When orthorhombic MgWO₄ [Imm2] is calculated with DFT-PBE, the volume per atom is 30.6 A^3/atom. In experiments on MgWO4 (P2/c), the volume is 10.98 Å³/atom (diffraction).

We ran DFT-r2SCAN on PbTh2O4F2 [P-3m1] and found that its volume per atom is 15.4 A^3/atom.

When RbTaO3 [Pm-3m] is calculated with DFT-HSE06, the volume per atom is 13.1 A^3/atom. Experiment gives RbTaO3 (C2/m) a volume of 16.53 Å³/atom (diffraction).

We ran DFT-PBE on Zr2AgCd [Fm-3m] and found that its volume per atom is 21.2 A^3/atom.